Task: estimate the BEEF-vdW result for a (001)-cut slab of Y$_2$CoAl$_4$Ge$_2$ (thickness: approx. 10 Å, indexing: ordered cell, substitution: Sc for outermost Y).
Answer: mean density of states in a window of roughly ±0.2 eV centred on E$_F$ 0.568 states/eV per atom

Q: What does DFT (r2SCAN) give for a neutral In vacancy (next to 2 S and 2 Se) in CuIn5S4Se4 (P-42m) (28-atom cell)?
A: The mean outward relaxation of the nearest neighbours around the defect is -0.210 angstrom and the maximum host-atom displacement is 0.302 angstrom.

Q: What does DFT (PBEsol) give for the (100) facet of InAlO$_3$ (Pnma, #62) (5.2 Å thick film)?
A: The electron affinity (EA) is 4.88 eV.

Task: estimate the DFT (PBEsol) result for a Se-for-O substitution in Ti$_6$O (P$\bar{3}$1c, #163) (substituted fraction x = 1/6).
Answer: energy of substitution 5.29 eV

Q: What does hybrid DFT (HSE06) give for the (110) facet of CuAlGe (F$\bar{4}$3m, #216) (8.1 Å thick film) (remark: doubtful: it includes the strain energy of another functional's geometry)?
A: The surface formation energy is 0.91 J/m².

Task: estimate the HISS result for the neutral Li vacancy in LiZr$_3$ (I4/mmm, #139) (cell size N$_{atoms}$ = 32).
Answer: mean density of states in a window of roughly ±0.4 eV centred on E$_F$ 0.911 states/eV per atom

Task: estimate the r2SCAN+SOC result for the neutral Ir vacancy in SrIr$_2$B$_2$ (Fddd, #70) (30-atom cell, μ$_i$ = μ$_i$(pure element)) (remark: doubtful: it includes the strain energy of another functional's geometry).
Answer: formation energy 2.90 eV

Task: estimate the hybrid DFT (HSE06) result for a Pt-for-Si substitution in rutile-type SiO$_2$ (substituted fraction x = 1/16).
Answer: calculated largest spacing between adjacent energy levels near the Fermi level 5.076 eV and calculated energy separation between the highest filled and lowest empty states 5.076 eV
In the lab, undoped SiO2 (P42/mnm) shows an optical gap of 8.75 eV (single crystal, 290 K, optical absorption threshold).

Task: estimate the DFT (PBEsol) result for the (010) facet of Pt$_6$Ni$_5$Si (Cmmm, #65) (5.8 Å thick film).
Answer: calculated energy band gap 0.00 eV

Q: What does DFT (PBEsol) give for Mo substituting for Nb in KNaLaNbO5 (P4/nmm) (1 in 4) (remark: doubtful: differences from other cells or methods may come from unequal k-meshes, smearings or other settings)?
A: The highest spin moment of any atom is 0.477 Bohr magnetons.

Task: estimate the DFT-LDA result for the (010) surface of TaW2Mo (Immm) (8.9 Å film) (remark: doubtful: it includes the strain energy of another functional's geometry).
Answer: surface formation energy 3.41 J/m²

Q: What does MACE-MPA-0+D3(BJ) (machine-learned potential) give for In7PbO12 (P-1) (far pair)?
A: The defect–defect interaction energy (negative if attractive) is 0.139 eV.

Task: estimate the hybrid DFT (HSE06) result for a Mo-for-Ti substitution in Ti$_2$Zn$_5$Sn (Pbam, #55) (substituted fraction x = 1/8).
Answer: mean density of states in a window of roughly ±0.4 eV centred on E$_F$ 0.308 states/eV per atom

Q: What does DFT (PBEsol) give for a neutral In antisite on the P site (site 4 of 6) in In$_7$GaP$_6$As$_2$ (Pm, #6) (32-atom cell, μ$_i$ = μ$_i$(pure element)) (remark: doubtful)?
A: The formation energy is 2.05 eV.

Task: estimate the DFT-LDA result for a neutral Li interstitial in Ba3Sc2O7 (I4/mmm) (60-atom cell) (remark: doubtful: a missing or small moment may come from starting with too little spin, or none).
Answer: mean density of states in a window of roughly ±0.4 eV centred on E$_F$ 0.911 states/eV per atom

Task: estimate the rVV10 result for a freestanding sheet of TiNiSnS$_3$ (P2$_1$/m, #11) (1L).
Answer: energy of cleavage 0.75 J/m²

Task: estimate the DFT (PBEsol) result for the (11$\bar{2}$0) facet of InAl$_2$ (P$\bar{3}$m1, #164) (6.0 Å thick film) (remark: doubtful).
Answer: mean density of states in a window of roughly ±0.2 eV centred on E$_F$ 0.508 states/eV per atom

Q: What does SevenNet-0 (machine-learned potential) give for a neutral Y antisite on the Pd site (site 2 of 5) in Y$_3$VPd$_{12}$ (P4/mmm, #123) (32-atom cell, μ$_i$ = μ$_i$(pure element))?
A: The formation energy is -0.07 eV.

Q: What does DFT (r2SCAN) give for K$_2$CoV$_2$O$_7$ (P$\bar{4}$2$_1$m, #113)?
A: The unit-cell edge length a is 8.420 angstrom and the unit-cell edge length c is 5.575 angstrom.
In the lab, it shows a = 8.457, c = 5.573 Å (powder X-ray diffraction).

Task: estimate the rMS-RPBEl result for substitutional Se in Te (Pm$\bar{3}$m, #221) (substituted fraction x = 1/64) (remark: doubtful: it includes the strain energy of another functional's geometry).
Answer: energy of substitution 0.38 eV

Q: What does hybrid DFT (HSE06) give for a (11$\bar{2}$0)-cut slab of V$_3$PO$_7$ (thickness: approx. 8 Å, indexing: ordered cell, substitution: Mn for outermost V)?
A: The net magnetic moment μ is 0.73 μ_B/atom.

Q: What does hybrid DFT (HSE06) give for a Ga-for-Zn substitution (next to 1 Se and 3 Te) in HgZn$_3$SeTe$_3$ (Amm2, #38) (substituted fraction x = 1/12)?
A: The calculated largest spacing between adjacent energy levels near the Fermi level is 0.582 eV and the calculated energy separation between the highest filled and lowest empty states is 0.000 eV.

Task: estimate the optPBE-vdW result for a vanadium-for-Ca substitution in K2NiF4-type Ca$_2$SiO$_4$ (substituted fraction x = 1/10).
Answer: total spin moment per cell 3 Bohr magnetons and highest spin moment of any atom 2.620 Bohr magnetons

Q: What does PET-OMat-S (machine-learned potential) give for La$_3$Y$_3$PSb$_5$ (P1, #1)?
A: The heat of formation is -1.25 eV/atom.